When TlMgSbBr$_{6}$ (space group P312) is calculated with SevenNet-0 (machine-learned potential), the volume per atom is 36.6 Å³ per atom. We ran optB88-vdW on MnSi (space group Pm-3m) and found that its volume per atom is 11.2 Å³ per atom. Measurements on MnSi (P213) find a volume of 11.82 Å³/atom (diffraction). We ran DFT (PBEsol) on GeTiO3 (space group Pm-3m) and found that its volume per atom is 11.3 Å³ per atom. When ordered Mg$_{0.5}$Cd$_{0.5}$Se (space group P4/mmm) is calculated with DFT (PBEsol), the volume per atom is 21.5 Å³ per atom. We ran HSE06+D3(BJ) on C10H6Cl2AuI4N2 (space group P-1) (-2% biaxial strain in the (001) plane) and found that its volume per atom is 17.1 Å³ per atom. When TaTiVZrS8 (space group P2/m) is calculated with rev-vdW-DF2, the volume per atom is 19.5 Å³ per atom. We ran DFT (PBEsol) on MgBi2O4 (space group C2/m) (at 3 GPa) and found that its volume per atom is 13.5 Å³ per atom. We ran Stillinger-Weber (force field) on ordered CdS$_{0.8}$Te$_{0.2}$ (space group I$\bar{4}$) and found that its volume per atom is 26.5 Å³ per atom. We ran HISS on CaInSn (space group P6$_{3}$/mmc) (at 1.5 GPa) and found that its volume per atom is 26.0 Å³ per atom. We ran r2SCAN-L on AgTlSiSe$_{4}$ (space group I$\bar{4}$) and found that its volume per atom is 26.7 Å³ per atom. We ran DFT (PBEsol) on Hf$_{2}$NiRh (space group P4/mmm) and found that its volume per atom is 16.1 Å³ per atom. We ran rev-vdW-DF2 on CaBr2 (space group R-3m) and found that its volume per atom is 32.3 Å³ per atom. In experiments on CaBr2 (Pnnm), the volume is 32.74 Å³/atom (diffraction). We ran r2SCAN meta-GGA on BaCa$_{2}$Sn$_{4}$ (space group Immm) and found that its volume per atom is 32.8 Å³ per atom. We ran HSE06+D3(BJ) on C$_{8}$H$_{12}$ (space group C2/c) and found that its volume per atom is 8.4 Å³ per atom. As measured, C8H12 (C2/c) has a volume of 7.89 Å³/atom (133 K, diffraction). When Y2Pd5Si2 (space group P4/mmm) is calculated with vdW-DF3-opt1, the volume per atom is 16.9 Å³ per atom. When α-tin monoxide (space group P4/nmm) (-2.4% uniaxial strain along [110]) is calculated with r2SCAN+D3(BJ), the volume per atom is 17.0 Å³ per atom. When unstrained SnO (P4/nmm) is measured, the volume is 18.13 Å³/atom (296 K, diffraction). We ran OFR2 on ZrAuGa (space group P63/mmc) and found that its volume per atom is 17.8 Å³ per atom. We ran r2SCAN+D3(BJ) on C$_{4}$H$_{12}$Al$_{2}$B$_{12}$Cl$_{12}$ (space group P2$_{1}$/c) and found that its volume per atom is 15.3 Å³ per atom. Measurements on it find a volume of 15.47 Å³/atom (100 K, diffraction). We ran SevenNet-l3i5 (machine-learned potential) on RbAgSiCl$_{6}$ (space group P312) (at 1 GPa) and found that its volume per atom is 28.5 Å³ per atom. We ran r2SCAN+D3(BJ) on RuCu$_{2}$O$_{5}$ (space group I4mm) and found that its volume per atom is 16.0 Å³ per atom. When α-WB (space group I41/amd) (+4.5% uniaxial strain along [100]) is calculated with CHGNet 0.3.0 (machine-learned potential), the volume per atom is 10.6 Å³ per atom. In the lab, unstrained WB (I41/amd) shows a volume of 10.27 Å³/atom (diffraction). We ran r2SCAN meta-GGA on TiTa$_{2}$Cu (space group P4mm) and found that its volume per atom is 16.2 Å³ per atom. When CB$_{4}$Cl$_{6}$O (space group R3m) (at 1 GPa) is calculated with HSE06+D3, the volume per atom is 20.6 Å³ per atom. In experiments on CB4Cl6O (R3m) at ambient pressure, the volume is 22.69 Å³/atom (292 K, diffraction). We ran CHGNet 0.3.0 (machine-learned potential) on Cu$_{3}$AsS$_{2}$Se$_{2}$ (space group Fmm2) (+0.8% biaxial strain in the (100) plane) and found that its volume per atom is 20.3 Å³ per atom. We ran r2SCAN meta-GGA on Ru$_{5}$Sn$_{2}$Si (space group I4/mmm) (remark: doubtful: it relaxed to a cell whose proportions differ from the given one's by over 8%) and found that its volume per atom is 15.0 Å³ per atom. When TaCoPtAl (space group F$\bar{4}$3m) is calculated with r2SCAN-L, the volume per atom is 14.8 Å³ per atom. When C$_{6}$H$_{12}$Se$_{2}$ (space group P$\bar{1}$) is calculated with rVV10, the volume per atom is 10.3 Å³ per atom. We ran OFR2 on NbAuGa (space group P$\bar{6}$m2) and found that its volume per atom is 16.4 Å³ per atom. When yttrium(III) sulfide (Y$_{2}$S$_{3}$) (space group Fddd) (+2% biaxial strain in the (001) plane) is calculated with DFT (PBEsol), the volume per atom is 25.8 Å³ per atom. In experiments on unstrained Y2S3 (P21/m), the volume is 23.57 Å³/atom (293 K, diffraction). We ran r2SCAN+rVV10 on ZrSnS4 (space group Imm2) and found that its volume per atom is 23.7 Å³ per atom. We ran r2SCAN meta-GGA on HfTa$_{2}$Rh$_{3}$Zn$_{6}$ (space group Cmm2) and found that its volume per atom is 15.1 Å³ per atom. We ran PET-OMAD-S (machine-learned potential) on A15 trimolybdenum silicide (-3% uniaxial strain along [001]) and found that its volume per atom is 14.1 Å³ per atom. Measurements on unstrained Mo3Si (Pm-3n) find a volume of 14.58 Å³/atom (diffraction).